{"formula": "Ge2SnS2Te", "sg": "P3m1", "xc": "DFT (r2SCAN)", "mean electron mass [m_e]": 0.24}
{"formula": "ZrSiC2", "sg": "No. 156", "case": "(0001) biaxial strain, ε = +2.4%", "xc": "DFT (PBEsol)", "theoretical smallest direct gap [eV]": 0.989}
{"formula": "Rb2FeRuO6", "sg": "No. 160", "xc": "DFT-LDA", "net moment [μB/atom]": 0.12}
{"formula": "BaCaGeS4", "sg": "P21/m", "xc": "mTASK", "hole mass (harmonic mean over directions) [m_e]": 0.880}
{"formula": "PbGeO4", "sg": "No. 109", "xc": "DFT (r2SCAN)", "hole mass (harmonic mean over directions) [m_e]": 1.525}
{"formula": "Ag3SO4F", "sg": "No. 215", "xc": "hybrid DFT (HSE06)", "mean electron mass [m_e]": 0.45}
{"formula": "In3AlPAs3", "sg": "No. 160", "case": "+1.5% uniaxial strain parallel to [1-100]", "xc": "MACE-MPA-0 (machine-learned potential)", "remark": "without LO-TO splitting", "top optical phonon [cm-1]": 329}
{"formula": "Li6PO5F", "sg": "No. 216", "xc": "BLYP", "remark": "doubtful", "hole mass (harmonic mean over directions) [m_e]": 4.338}
{"formula": "LuSeF", "sg": "No. 187", "xc": "SOGGA", "remark": "doubtful: it includes the strain energy of another functional's geometry", "energy relative to the P4/nmm structure [meV/atom]": 19.88}
{"formula": "AgCuCdGeS4", "sg": "No. 82", "xc": "DFT (PBEsol)", "elastic constant C13 [GPa]": 62.89, "elastic constant C33 [GPa]": 86.74, "elastic constant C44 [GPa]": 31.54, "Poisson's ratio (Hill average)": 0.358, "longitudinal speed of sound in a polycrystal [km/s]": 4.627, "transverse speed of sound in a polycrystal [km/s]": 2.176}
{"formula": "Nb4Ni4SiGe3", "sg": "I4mm", "case": "-0.75% uniaxial strain along [110]", "xc": "DFT (r2SCAN)", "lattice constant a [Å]": 5.086, "lattice constant c [Å]": 13.01, "density [g/cm³]": 8.410, "mean distance to the nearest neighbour [Å]": 2.432, "shortest distance from Ge to its first shell of neighbours [Å]": 2.351, "longest distance from Ge to its first shell of neighbours [Å]": 2.691}
{"formula": "SrMgAg", "sg": "No. 139", "xc": "DFT (r2SCAN)", "volume [Å³/atom]": 28.6}
{"formula": "CaHfN2", "sg": "No. 141", "xc": "AM05", "remark": "doubtful: it includes the strain energy of another functional's geometry", "energy of formation [eV/atom]": -1.73}
{"formula": "hafnium orthosilicate", "sg": "No. 141", "experiment": "thermal conductivity = 11 W/(m K) (polycrystal, 295 K), thermal conductivity = 13.3 W/(m K) (polycrystal, 97.6% dense, 303 K, laser flash and hot disk)", "xc": "DFT (r2SCAN)", "mean lattice thermal conductivity at 300 K [W/(m K)]": 20.18, "lattice thermal conductivity across the c axis at 300 K [W/(m K)]": 19.55, "lattice thermal conductivity along the c axis at 300 K [W/(m K)]": 21.43, "mean lattice thermal conductivity at 300 K with a single isotope of each element [W/(m K)]": 20.32}
{"formula": "InAl2N3", "sg": "No. 44", "case": "(010) biaxial strain, ε = -0.5%", "xc": "DFT (r2SCAN)", "lattice constant a [Å]": 3.195, "lattice constant b [Å]": 9.743, "lattice constant c [Å]": 4.556, "density [g/cm³]": 4.936, "mean distance to the nearest neighbour [Å]": 1.924, "shortest distance from In to its first shell of neighbours [Å]": 2.132}
{"formula": "ZrSnTi2Te8", "sg": "No. 12", "xc": "rVV10", "volume [Å³/atom]": 30.8}